Simulation summary

CFe10Ga3La (space group Fmm2, #42) was studied in DFT-PBE, where its magnetic moment equals 1.24 μB/atom. C2TaV (space group P4/mmm, #123) was studied in DFT-PBE (remark: without LO-TO splitting), where its highest zone-center phonon equals 678 cm-1. 2H-SiC (space group P63mc) (-1.5% biaxial strain in the (0001) plane) was studied in DFT (LDA), where its lowest optical phonon at the zone centre (negative if imaginary) equals 259.4 cm⁻¹. Within DFT-PBE, orthorhombic perovskite BaO3Pb (-1.5% uniaxial deformation along [100]) (remark: doubtful: the gap is so narrow that the bands may be inverted) is found to have an electron effective mass of 0.56 m_e. YBa2Cu3O7 (space group Pmmm) (-1% biaxial strain in the (001) plane) was studied in r²SCAN+D3(BJ), where its density of states within about 0.4 eV of the Fermi level equals 0.232 states/eV per atom. hexagonal diamond Si (space group P63/mmc, #194) (+2.4% uniaxial deformation along [0001]) was studied in DFT-HSE06, where its computed smallest direct gap equals 1.950 eV. Experimentally, unstrained Si (Fd-3m) has a smallest direct gap of 3.5 eV (298 K, at zone centre). ZrW3Si8 (space group Amm2) was studied in DFT-PBEsol (remark: doubtful: it includes the strain energy of another functional's geometry), where its formation energy equals -0.20 eV/atom. Zn4S3Se (space group Pm) (+0.75% uniaxial strain along [001]) was studied in DFT-PBEsol, where its volume equals 20.1 Å³/atom. Within PBE+U, R-phase BiFeO3 is found to have a largest spin moment on one atom of 4.097 μB. Measurements on BiFeO3 (R3c) find an ordered moment of 4.11 μB (rhombohedrally distorted perovskite, single crystal, for Fe). SnGe7Si4 (space group Cm) was studied in DFT-PBEsol, where its lattice constant a equals 14.87 Å, its lattice constant b equals 3.984 Å, its lattice constant c equals 9.537 Å, its density equals 4.520 g/cm³, its mean distance to the nearest neighbour equals 2.411 Å and its β of the conventional cell equals 105.9 °. Within WC, Y2CdSe4 (space group Fd-3m) (at 2 GPa) is found to have a computed smallest direct gap of 0.463 eV. Within DFT-PBE, Co3Mn2Ni3 (space group P-4m2, #115) (-1% uniaxial deformation along [001]) is found to have a density of states within about 0.2 eV of the Fermi level of 1.374 states/eV per atom, a largest spin moment on one atom of 2.892 μB, an energy relative to the unstrained cell of 0.379 meV/atom and a uniaxial stress, positive in tension of -1.383 GPa. Within PET-OMat-S (machine-learned potential), ordered MgSn0.5Ge0.5N2 (space group Pc, #7) is found to have a bulk modulus of 128 GPa. Within DFT-PBEsol, CoNiSi8V2 (space group R3m, #160) is found to have a density of states within about 0.4 eV of the Fermi level of 0.454 states/eV per atom. TeZn (+2% (111) biaxial strain) was studied in bond-order (force field), where its energy relative to the unstrained cell equals 6.230 meV/atom and its mean in-plane stress, positive in tension equals 1.734 GPa. Mn2O4Y (space group C2/c, #15) was studied in DFT-PBE (remark: not the ground state), where its shortest distance from Y to its first shell of neighbours equals 2.234 Å and its longest distance from Y to its first shell of neighbours equals 2.281 Å. NiAs-type MoN was studied in DFT-PBEsol, where its volume equals 9.9 Å³/atom. When MoN (P63mc) is measured, the volume is 10.01 Å³/atom (diffraction). Within DFT-PBE, ClInLiN (space group R3m, #160) (remark: doubtful) is found to have a hole mass (harmonic mean over directions) of 0.531 m_e. RuSi (space group Pnma, #62) was studied in DFT-PBEsol (remark: doubtful: it includes the strain energy of another functional's geometry), where its energy relative to the P213 structure equals 106.8 meV/atom. Ag4Ru (space group P-1, #2) was studied in DFT (LDA) (remark: not the ground state), where its formation energy equals 0.44 eV/atom. Within PBE+D3(BJ)-ATM, cristobalite-type BPO4 (space group I-4) is found to have a volume of 10.6 Å³/atom. Experimentally, it has a volume of 10.38 Å³/atom (diffraction). Within DFT (LDA), CsCl-type LiPd (space group Pm-3m, #221) is found to have a density of states within about 0.2 eV of the Fermi level of 0.356 states/eV per atom and a mean Fermi velocity of 7.396 10⁵ m/s. Within PET-OMAD-S (machine-learned potential), CoFe (space group P-6m2, #187) (-1% uniaxial deformation along [0001]) is found to have a volume of 9.8 Å³/atom. As measured, unstrained CoFe (Pm-3m) has a volume of 11.66 Å³/atom (diffraction). Within EAM (force field), CoFeNiPd (space group Pmmm, #47) ((100) biaxial strain, ε∥ = +3%, ε⊥ = 0) is found to have an energy relative to the unstrained cell of 21.45 meV/atom and a mean in-plane stress, positive in tension of 8.805 GPa.